Simulation summary

Q: What does r²SCAN give for a (001)-oriented Ga2In3Mg4 surface in C2/m, monoclinic (8.9 Å thick layer)?
A: The calculated band gap is 0.0 eV.

Task: estimate the HSE06+D3 result for Mg2SeI2 in R-3m, rhombohedral.
Answer: calculated smallest direct gap 3.879 eV and hole mass (harmonic mean over directions) 0.602 m_e

Q: What does r²SCAN give for TaCs2BrCl3I2 in Fmm2, orthorhombic?
A: The density is 4.445 g/cm³, the mean distance to the nearest neighbour is 2.829 Å, the lattice constant a is 10.69 Å, the lattice constant b is 10.96 Å, the lattice constant c is 11.32 Å and the mean distance from Cl to its nearest neighbour is 2.398 Å.

Q: What does PBEsol+DMFT give for CuCoY4S2 in Pm, monoclinic?
A: The largest lasting moment of a d shell in the paramagnet is 0.287 μB, the largest instantaneous moment of a d shell is 1.464 μB and the mass enhancement of the quasiparticles is 1.161.

Q: What does r²SCAN give for a (001)-oriented LuGdO3 surface in Pnma, orthorhombic (5.6 Å thick layer)?
A: The largest spin moment on one atom is 6.756 μB.

Q: What does r2SCAN+rVV10 give for a neutral Fe-on-Cu antisite (site 1 of 2) in FePtCu2 in I-4m2 (32-atom cell, from the pure elements) (remark: doubtful: it includes the strain energy of another functional's geometry)?
A: The formation energy is 0.2 eV.

Q: What does r²SCAN give for the (11-20) surface of Ag3Cu in P-6m2 (7.0 Å film) (remark: doubtful: the cells may differ in a second way, such as a distortion that only some of them made, so their differences needn't come from the stated change)?
A: The work function is 4.3 eV.

Task: estimate the PET-OMat-S (machine-learned potential) result for La2H5 in I4_1/amd, tetragonal.
Answer: volume 13 Å³/atom

Task: estimate the MS1 result for a neutral native gallium interstitial in GaIn3PSb3 in R3m, rhombohedral (pure-element reservoirs, 32-atom supercell) (remark: doubtful: it includes the strain energy of another functional's geometry).
Answer: formation energy 1.3 eV

Q: What does HSE give for Ag2MgTeSe4 in Imma, orthorhombic?
A: The density of states within about 0.4 eV of the Fermi level is 0.125 states/eV per atom.

Q: What does WC give for Cu2NbZr3 in P4/mmm, tetragonal?
A: The density of states within about 0.2 eV of the Fermi level is 1.228 states/eV per atom.

Q: What does vdW-DF-cx give for Ni2CoIr12 in I4/m, tetragonal?
A: The density of states within about 0.4 eV of the Fermi level is 1.173 states/eV per atom, the spin polarisation near the Fermi level is -2.23 % and the largest spin moment on one atom is 1.230 μB.

Measurements on undoped Cu2CdSnS4 (tetragonal, I-42m) find a band gap of 1.38 eV.
Task: estimate the mBEEF result for a silicon atom occupying a copper lattice site in stannite CCdTS in I-42m, tetragonal (1 in every 8 substituted).
Answer: calculated widest gap near the Fermi level 0.624 eV and calculated gap between filled and empty levels 0.000 eV

Q: What does HSE12s give for a molybdenum atom occupying a gold lattice site in β-AuTi3 (doped with 25% molybdenum)?
A: The density of states within about 0.4 eV of the Fermi level is 0.981 states/eV per atom.

Q: What does GGA-PBEsol give for Ga3Al3Ag8 in Pm, monoclinic?
A: The volume is 16 Å³/atom.

Task: estimate the r²SCAN result for a neutral hafnium vacancy in Au2ZrHf in P4mm, tetragonal (pure-element reservoirs, 32-atom supercell).
Answer: formation energy 3.3 eV

Q: What does DFT-LDA give for a neutral indium vacancy (12-fold site) in In5PdY3 in P31m, trigonal (pure-element reservoirs, 27-atom supercell) (remark: doubtful: it includes the strain energy of another functional's geometry)?
A: The formation energy is 2.0 eV.

Q: What does PET-OMAD-S (machine-learned potential) give for CuAgSr in P-6m2, hexagonal?
A: The bulk modulus is 46 GPa.

Q: What does r²SCAN give for a neutral calcium-on-silver antisite in Zn7Ag2Ca3 in C2/m, monoclinic (36-atom host supercell)?
A: The mean outward shift of the defect site's first shell of neighbours is 0.152 Å and the largest shift of a host atom is 0.178 Å.

Task: estimate the GGA-PBEsol result for the (110) surface of Sc4Rh3Cu in P4/mmm (4.5 Å film).
Answer: density of states within about 0.2 eV of the Fermi level 0.557 states/eV per atom

Task: estimate the GGA-PBEsol result for Ga3YLa2N6 in C2, monoclinic.
Answer: hole mass (harmonic mean over directions) 1.551 m_e and energy of mixing from LaGaN2 and YGaN2 in the P3121 structure 2.742 meV/atom

Q: What does r2SCAN+SOC give for Hg substituting for Al (site 1 of 2) in CuAl3 in I4/mmm (1 in 24)?
A: The density of states within about 0.4 eV of the Fermi level is 0.349 states/eV per atom.

Q: What does MACE-MPA-0 (machine-learned potential) give for a gold atom occupying a ruthenium lattice site (site 4 of 4) in Ru7Ba2O18 in P-1, triclinic (1 in every 7 substituted)?
A: The substitution energy is 3.2 eV.

Q: What does HSEsol give for a neutral niobium vacancy in AgNbHf2 in P4/mmm, tetragonal (32-atom host supercell)?
A: The density of states within about 0.4 eV of the Fermi level is 0.827 states/eV per atom.

Q: What does r2SCAN+SOC give for the (001) surface of La2Pd2Au3 in C2/m (13.4 Å film)?
A: The work function is 4.4 eV.

Q: What does MACE-MPA-0 (machine-learned potential) give for a neutral phosphorus-on-mercury antisite in Sr2HgPBi in P2_1/m, monoclinic (pure-element reservoirs, 30-atom supercell)?
A: The formation energy is 0.7 eV.

Q: What does r²SCAN give for HfNbN in P4/nmm?
A: The volume is 14 Å³/atom.

Task: estimate the r²SCAN result for a nitrogen atom occupying a carbon lattice site in AuTi3C in Cmcm, orthorhombic (1 in every 6 substituted).
Answer: lattice constant a 3.111 Å, lattice constant b 11.07 Å, lattice constant c 8.415 Å, mean distance from the doped site to its 6 nearest neighbours 2.107 Å and change in volume per atom -0.577 %

Task: estimate the r²SCAN result for a neutral indium vacancy (next to 1 Ge and 5 S) in In4GeS3 in I4/mmm, tetragonal (32-atom host supercell).
Answer: mean outward shift of the defect site's first shell of neighbours 0.169 Å and largest shift of a host atom 0.199 Å

Q: What does vdW-DF3-opt1 give for a (110)-oriented InRuSc surface in I4mm, tetragonal (4.7 Å thick layer) (remark: doubtful: it includes the strain energy of another functional's geometry)?
A: The surface energy is 1.5 J/m2.

In experiments on AuYGe (P63mc), the volume is 20.52 Å³/atom (diffraction).
Task: estimate the PET-OMAD-S (machine-learned potential) result for AuYGe in Cmcm, orthorhombic.
Answer: volume 21 Å³/atom

Q: What does r²SCAN give for a neutral arsenic vacancy (next to 4 Al) in Al3GaAs2P2 in Pm, monoclinic (pure-element reservoirs, 32-atom supercell)?
A: The formation energy is 4.5 eV.